* MnRu2Al (I4/mmm, tetragonal), -3% isotropic strain within the (001) plane: PET-OMat-S (machine-learned potential) mean atomic volume 12.9 A^3/atom
* Ag2PdO2 (Immm), at 8 GPa: PBE mean atomic volume 13.1 A^3/atom [lab value: Ag2PdO2 (Immm) at ambient pressure: volume = 13.56 Å³/atom (diffraction)]